Cr₂HfZrTa₂C₆ (space group Pmm2, orthorhombic), (1,1) superlattice by SevenNet-0 (machine-learned potential) => bulk modulus 253 GPa
Pd₂In₃Ga intermetallic (space group Pn3̄m, cubic) by PET-MAD-S 1.6 (machine-learned potential) => bulk modulus 89 GPa
Mo₂CoNi intermetallic (space group I4/mmm, tetragonal) by SevenNet-l3i5 (machine-learned potential) => bulk modulus 272 GPa
CoAgPtNiAl₄ (space group Pmmm, orthorhombic), (1,1) superlattice by PBEsol => bulk modulus 165 GPa
HfZr6In (space group P-6m2) by PET-OMat-S (machine-learned potential) => bulk modulus 92 GPa
LuScMn2Ru2Ge4 (space group C222) by MACE-MPA-0 (machine-learned potential) => bulk modulus 130 GPa
fluorite CaF₂ by AFQMC => bulk modulus 86 GPa; vs experiment: bulk modulus = 83 GPa (fluorite)
Mo2AsP (space group Pmm2), 1 + 1 superlattice by PBEsol => bulk modulus 217 GPa
MgSiAsP (space group I2₁2₁2₁, orthorhombic), (1,1) superlattice by PBEsol => bulk modulus 69 GPa
rock salt KBr (space group Fm3̄m, cubic) by AFQMC => bulk modulus 17 GPa; vs experiment: bulk modulus = 14.8 GPa
AgGa₃AsPSe₂ (space group Pmm2, orthorhombic), (1,1) superlattice by PET-MAD-S 1.6 (machine-learned potential) => bulk modulus 61 GPa
Co₃Ni₃Pt₂ intermetallic (space group Pmmn, orthorhombic), (2,2) superlattice by PBEsol => bulk modulus 242 GPa
BaSr₂Mg intermetallic (space group P4mm, tetragonal) by PBEsol => bulk modulus 14 GPa
magnesium silver arsenide MgAgAs (space group P4/nmm, tetragonal) by PBEsol => bulk modulus 77 GPa
Ca2SnPbAsP (space group P4mm), 1 + 1 superlattice by PBEsol => bulk modulus 46 GPa
rock salt ZnO by PET-OMat-S (machine-learned potential) => bulk modulus 160 GPa; vs experiment: bulk modulus = 194 GPa (powder, 300 K, high-pressure X-ray diffraction)
copper aluminum gallium oxide Cu₂AlGaO₄ (space group P2/m, monoclinic), (1,1) superlattice by SevenNet-l3i5 (machine-learned potential) => bulk modulus 158 GPa
LiPdAu intermetallic (space group Imma, orthorhombic), (1,1) superlattice by PET-MAD-S 1.6 (machine-learned potential) => bulk modulus 93 GPa
Y2Ni2Au (space group Cmmm) by PET-OMat-S (machine-learned potential) => bulk modulus 90 GPa
La₂C₂N₄BrCl (space group Pm, monoclinic), (1,1) superlattice by SevenNet-0 (machine-learned potential) => bulk modulus 71 GPa
Hf₄GaSn intermetallic (space group P4/mcc, tetragonal), (1,1) superlattice by PET-MAD-S 1.6 (machine-learned potential) => bulk modulus 106 GPa
manganese iron boride MnFeB (space group P4/mbm, tetragonal), (1,1) superlattice by PET-OMat-S (machine-learned potential) => bulk modulus 174 GPa
scandium indium nitride ScInN₂ (space group Cmmm, orthorhombic), (1,1) superlattice by PET-OMat-S (machine-learned potential) => bulk modulus 119 GPa
Ba₃STeSe (space group P2/m, monoclinic), (1,1) superlattice by PET-OMAD-S (machine-learned potential) => bulk modulus 37 GPa